{"compound": "triclinic Sr2Fe4Cr2O11", "space_group": "P1", "method": "r2SCAN+U", "volumetric mass density [g/cm^3]": 4.45, "formation energy with respect to competing phases [meV per atom]": 19}
{"compound": "BaCuSb2", "space_group": "I4/mmm", "method": "PBE", "net magnetic moment μ [μB/atom]": 0.00}
{"compound": "monoclinic CaCrSiO4", "space_group": "C2/c", "method": "r2SCAN", "volumetric mass density [g/cm^3]": 3.53, "E_coh per atom [eV atom⁻¹]": 5.90}
{"compound": "trigonal CaMgZnN2", "space_group": "P3m1", "method": "HSE06", "calculated energy gap [eV]": 2.38, "observed": "CaMgZnN2 (alloy, P-3m1): band gap 2.45 eV (300 K, band-to-band photoluminescence peak)"}
{"compound": "antiperovskite tetrairon nitride", "method": "PBE", "formation energy from the elements [eV atom⁻¹]": -0.03, "observed": "formation enthalpy -10.7 kJ/mol, or -0.0222 eV/atom (298 K)"}
{"compound": "Na3Ni4O8", "space_group": "P2/m", "method": "r2SCAN+U", "formation energy from the elements [eV atom⁻¹]": -1.25}
{"compound": "monoclinic Na2Pb2Se3", "space_group": "C2/c", "method": "HSE06", "calculated Eg (direct) [eV]": 1.90}
{"compound": "RbBiTi2O6", "space_group": "Imm2", "method": "r2SCAN+rVV10", "formation energy from the elements [eV atom⁻¹]": -2.67}
{"compound": "tetragonal CeTa2Si2N", "space_group": "P4/mmm", "method": "PBE", "modulus of elasticity in shear [GPa]": 92, "Young modulus [GPa]": 233}
{"compound": "rhombohedral MgZr6I12", "space_group": "R-3", "method": "r2SCAN+D3", "volumetric mass density [g/cm^3]": 5.55}
{"compound": "tetragonal ordered Mg0.25Zn0.75Pt", "space_group": "P4/mmm", "method": "r2SCAN", "incompressibility [GPa]": 180}
{"compound": "hexagonal Mo3Co3As2P", "space_group": "P-62m", "method": "PBE", "volumetric mass density [g/cm^3]": 9.13, "formation energy with respect to competing phases [meV per atom]": 37, "E_coh per atom [eV atom⁻¹]": 5.14, "Fermi-level density of states [per eV per atom]": 0.76}